With PBEsol, we obtain for cubic HfNi2 (Fd-3m) (on the lattice of YNi2) a bulk modulus of 121 GPa. With PBEsol, we obtain for hexagonal NiRh3 (P-6m2) a bulk modulus of 274 GPa. Calculations on rhombohedral KLaO2 (R-3m) with PBEsol yield a bulk modulus of 71 GPa. With PBEsol, we obtain for trigonal C2VW (P-3m1) a bulk modulus of 346 GPa. With PET-OMAD-S (machine-learned potential), we obtain for CsCl-type RuSi (Pm-3m) a bulk modulus of 250 GPa. With PBEsol, we obtain for NaCl-type potassium hydride a bulk modulus of 15 GPa. In the lab, it shows a bulk modulus of 15.6 GPa (powder, high-pressure X-ray diffraction). Calculations on delafossite AgInO2 (R-3m) (+0.5% biaxial strain in the (0001) plane) with PBEsol yield a bulk modulus of 122 GPa. Calculations on AuCu3-type Pd3Y with LDA yield a bulk modulus of 162 GPa. Calculations on rhombohedral BGaP2 (R3m) with r2SCAN yield a bulk modulus of 113 GPa. Calculations on TiVC2 (P4/mmm) with PBEsol yield a bulk modulus of 296 GPa. With PET-MAD-S 1.6 (machine-learned potential), we obtain for tetragonal Cd2HgS2Se (I-4m2) a bulk modulus of 54 GPa. Calculations on monoclinic MoNb (P21/m) with PBEsol yield a bulk modulus of 230 GPa. Calculations on hexagonal Be7Mg (P-6m2) with PET-OMAD-S (machine-learned potential) yield a bulk modulus of 94 GPa. With PET-OMAD-S (machine-learned potential), we obtain for HfPdSi (Pnma) a bulk modulus of 165 GPa. Calculations on hR3-calcium disilicide with PBEsol yield a bulk modulus of 65 GPa. With PBEsol, we obtain for Mg4Tl3Ag (Im-3m) a bulk modulus of 46 GPa. With PBEsol, we obtain for trigonal CNNbV (P3m1) a bulk modulus of 321 GPa. With r2SCAN, we obtain for hexagonal CRuZr2 (P63/mmc) a bulk modulus of 183 GPa. Calculations on body-centered cubic vanadium with PBEsol yield a bulk modulus of 198 GPa. In experiments on it, the bulk modulus is 158 GPa. Calculations on face-centered cubic palladium with PBEsol yield a bulk modulus of 206 GPa. Experimentally, Pd (Fm-3m) has a bulk modulus of 180.8 GPa (fcc). Calculations on TlYS2 (R-3m) with PET-OMAD-S (machine-learned potential) yield a bulk modulus of 50 GPa. With PET-OMAD-S (machine-learned potential), we obtain for rhombohedral Ni3O2 (R-3m) a bulk modulus of 112 GPa. With PET-OMat-S (machine-learned potential), we obtain for NbRuRhAl (P4mm) a bulk modulus of 206 GPa. Calculations on antifluorite potassium telluride (at 3 GPa) with PBEsol yield a bulk modulus of 27 GPa. Calculations on tetragonal Nb2Ta (I4/mmm) with PBEsol yield a bulk modulus of 191 GPa. With PBEsol, we obtain for tetragonal InN2Zr (P4/mmm) a bulk modulus of 200 GPa. With PET-OMAD-S (machine-learned potential), we obtain for HgZnS2 (R3m) a bulk modulus of 65 GPa. With PBEsol, we obtain for trigonal CN2VZr2 (P3m1) a bulk modulus of 266 GPa. With PET-OMAD-S (machine-learned potential), we obtain for cubic As4Li4Mg3Zn (P-43m) a bulk modulus of 46 GPa. Calculations on cubic BAs (F-43m) with PBEsol yield a bulk modulus of 139 GPa. When BAs (F-43m) is measured, the bulk modulus is 148 GPa (cubic). With PBEsol, we obtain for tiemannite (mercuric selenide) a bulk modulus of 51 GPa. When it is measured, the bulk modulus is 53.8 GPa. Calculations on tetragonal Ge2Si (I41/amd) with PET-OMAD-S (machine-learned potential) yield a bulk modulus of 72 GPa.